tetragonal ordered Zr<sub>0.5</sub>Hf<sub>0.5</sub>O<sub>2</sub> in P-4m2
functional: PBEsol+U
computed direct gap E<sub>g</sub>,dir: 4.250 eV

tetragonal CsInNb<sub>2</sub>O<sub>7</sub> in P4/mmm
functional: r²SCAN
atomic volume: 15.3 Å³ per atom

orthorhombic Ga<sub>4</sub>NPAs<sub>2</sub> in Ama2
functional: PBE+D3(BJ)
remark: doubtful: it includes the strain energy of another functional's geometry
energy per atom referenced to the I-4 atomic arrangement: 2.802 meV per atom

wurtzite SiC, -1% uniaxial strain along [1-100]
functional: HSE06@PBE
computed direct gap E<sub>g</sub>,dir: 5.044 eV
lab value: unstrained SiC (cubic, F-43m): smallest direct gap = 6.0 eV (300 K)

orthorhombic Cs<sub>2</sub>S<sub>3</sub> in Cmc2<sub>1</sub>, on the lattice of Cs2Se3
functional: r²SCAN
computed energy gap: 1.70 eV

cubic TiC in Fm-3m, on the lattice of VC
functional: PBE
density of states within about 0.2 eV of the Fermi energy: 0.138 states/eV per atom

tetragonal SrCaSn<sub>2</sub>O<sub>6</sub> in P4/mmm
functional: PBE+U
CBM effective mass: 0.19 m_0

LiBiBr<sub>4</sub>, 2D form, +1% biaxial strain in its plane
functional: LDA
conduction band minimum below the vacuum level: 4.99 eV

rhombohedral ZnSiO<sub>3</sub> in R32, -1% uniaxial strain along [0001]
functional: PBE
computed direct gap E<sub>g</sub>,dir: 3.729 eV

rutile TiO2 in P42/mnm, -2.4% uniaxial strain along [001]
functional: PBE+U
direction-averaged hole mass m<sub>h</sub> (harmonic mean): 2.487 m_0
energy difference ΔE with respect to the unstrained lattice: 7.329 meV per atom
uniaxial stress (+ tensile, − compressive): -8.947 GPa
lab value: unstrained TiO2 (anatase, I41/amd): hole mass = 0.8 m_e (298 K)

wurtzite AlSb in P63mc, -2.25% uniaxial strain along [0001]
functional: RPBE+D3
remark: without LO-TO splitting
ω<sub>max</sub>(Γ): 330 cm-1
lab value: unstrained AlSb (F-43m): highest zone-centre phonon = 319 cm⁻¹ (infrared reststrahlen reflectivity)

TaV2MoO6 in R3, -1% uniaxial strain along [0001]
functional: PBE
lattice parameter along the a axis: 4.918 Å
c: 15.19 Å
mass density: 7.434 g/cm^3
mean nearest-neighbor separation: 2.001 Å
d<sub>min</sub>(Ta–first shell): 2.062 Å
distance from Ta to its farthest first-shell neighbor: 2.143 Å